Compound & Space group & Case & Method & Remark & Result & experiment \\
\hline
Cu₄RhMo & F-43m, cubic & - & DFT-HSE06 & - & D(E) averaged from about 0.2 eV below to about 0.2 eV above EF 0.568 states/eV per atom & - \\
10H-SiC & P3m1 & +1% biaxial strain in the (10-10) plane, other dimensions held & DFT-r2SCAN & - & strain energy per atom 3.795 meV per atom; avg. in-plane stress (+ = tension) 5.765 GPa & - \\
Hf₂Y₂O₇ & C2/m, monoclinic & - & r²SCAN+D3(BJ)-ATM & - & cell volume per atom 16.1 A^3/atom & - \\
Mg₂SrO₃ & Immm, orthorhombic & - & DD-r²SCANH & - & calculated minimum direct band gap 6.633 eV & - \\
YBaF₅ & P4/mmm, tetragonal & ε_biax = -1.5% in the (001) plane & DFT-r2SCAN & - & lattice parameter a 3.801 Å; cell length c 6.716 Å; mass density 5.498 g/cc; average nearest-neighbor distance ⟨dNN⟩ 2.394 Å; shortest F–neighbor distance in the first coordination shell 2.276 Å; maximum first-shell bond length around fluorine 2.837 Å & - \\
B₇N₄As₃ & I-4m2, tetragonal & in the unit cell of B₇N₄P₃ & DFT-HSE06 & - & calculated minimum direct band gap 0.513 eV & - \\
L12 Mn₃Ge & - & under uniaxial strain of +1.2% in the [001] direction & DFT-r2SCAN & - & net spin moment 2.35 Bohr magnetons per atom & unstrained Mn3Ge (D0_22, I4/mmm): saturation moment per atom = 0.23 μB (298 K, composition Mn3.4Ge) \\
Mn2RuSi & F-43m & - & DFT-PBEsol & doubtful & cell volume per atom 11.7 A^3/atom & - \\
Cu₄NiZr & F-43m, cubic & - & EAM (force field) & without LO-TO splitting & top zone-centre optical mode 408 cm^-1 & - \\
TiNa₂TeO₆ & R-3, rhombohedral & - & DFT-PBEsol & - & bulk modulus 151 GPa & - \\
AgCuSc2Se4 & I-42m & +1.5% uniaxial strain along [001], other dimensions held & DFT-PBEsol & - & strain energy per atom 1.114 meV per atom; uniaxial stress σ (positive in tension) 0.949 GPa & - \\
beta-MoSi₂ & - & - & MS0 & - & cell volume per atom 13.3 A^3/atom & MoSi2 (I4/mmm): volume = 13.42 Å³/atom (diffraction) \\
Ni₂PdRuGe₂ & P4mm, tetragonal & - & MACE-MPA-0 (machine-learned potential) & - & lowest zone-center optical phonon frequency (negative if imaginary) 93.17 cm^-1 & - \\
Hf₂C & P-31m, trigonal & - & PET-OMat-S (machine-learned potential) & - & cell volume per atom 16.2 A^3/atom & - \\
Ag₄MgCa & F-43m, cubic & - & MACE-MPA-0 (machine-learned potential) & - & aggregate compressional wave velocity VP 3.641 km/s; aggregate shear-wave velocity VS 1.840 km/s; θD from elastic constants 221.5 K & - \\
Be₄S₃O & Amm2, orthorhombic & - & HLE16 & - & conduction-band effective mass 0.63 m_e & - \\
TiCu₃NaS₄ & P-43m, cubic & - & DFT-PBEsol & without LO-TO splitting & top zone-centre optical mode 476 cm^-1 & - \\
CaS & P6₃/mmc, hexagonal & - & DFT (LDA) & - & calculated band gap 2.37 eV & CaS (Fm-3m): band gap = 4.4 eV \\
NiAgTe₂ & R-3m, rhombohedral & - & DFT-r2SCAN & - & D(E) averaged from about 0.2 eV below to about 0.2 eV above EF 0.591 states/eV per atom; mean Fermi velocity ⟨vF⟩ 5.561 10⁵ m/s; unscreened plasma energy averaged over polarisation directions 5.401 eV; basal-plane Drude plasma energy ħω_p 5.791 eV; Drude plasma frequency for light polarized along c 4.520 eV; direction-averaged ρλ 11.16 10⁻¹⁶ Ω m² & - \\
MgBaTe₂ & Pnma, orthorhombic & - & HISS & - & calculated band gap 2.64 eV & - \\
Cd₈SeTe₇ & P-42m, tetragonal & in the unit cell of Hg₈SeTe₇ & DFT-HSE06 & - & calculated minimum direct band gap 1.540 eV & - \\
ZnCuSr₂O₄ & P4/mmm, tetragonal & ε_biax = +1% in the (001) plane & DFT-PBEsol & - & calculated band gap 0.00 eV & - \\
PtTe2 & P-3m1 & +1% uniaxial strain along [11-20] & DFT-HSE06 & - & lowest zone-center optical phonon frequency (negative if imaginary) 112.5 cm^-1 & - \\
SnGeO₄ & Pmmm, orthorhombic & under uniaxial strain of +1.5% in the [100] direction & DFT-HSE06 & - & calculated band gap 2.68 eV & - \\
SnNi₆Ta & P4/mmm, tetragonal & ε_biax = -1% in the (110) plane & DFT-r2SCAN & - & lattice strain perpendicular to the (110) planes 0.798 % & - \\
V₄MoSc & F-43m, cubic & - & DFT-r2SCAN & - & lowest zone-center optical phonon frequency (negative if imaginary) 85.51 cm^-1 & - \\
TiAg₂CdS₄ & I-4, tetragonal & in the unit cell of MgAg₂TiS₄ & RS-DDH+SOC & - & calculated minimum direct band gap 2.497 eV & - \\
LaYGaAl & F-43m & - & DFT-HSE06 & - & D(E) averaged from about 0.2 eV below to about 0.2 eV above EF 0.324 states/eV per atom; mean Fermi velocity ⟨vF⟩ 6.202 10⁵ m/s & - \\
InAl₃O₄Cl₄ & Fmm2, orthorhombic & - & HSE06+D3(BJ) & - & cell volume per atom 15.6 A^3/atom & - \\
MgSeF & C2/m, monoclinic & - & DFT-r2SCAN & - & d_avg (Se site to first-shell neighbours) 2.411 Å & - \\
ScGaInP₃ & P6₃mc, hexagonal & in the unit cell of InGaAlP₃ & DFT-HSE06 & - & calculated band gap 1.57 eV & - \\
PtHfBa₂O₆ & Fm-3m, cubic & - & DFT-PBEsol & without LO-TO splitting & top zone-centre optical mode 789 cm^-1 & - \\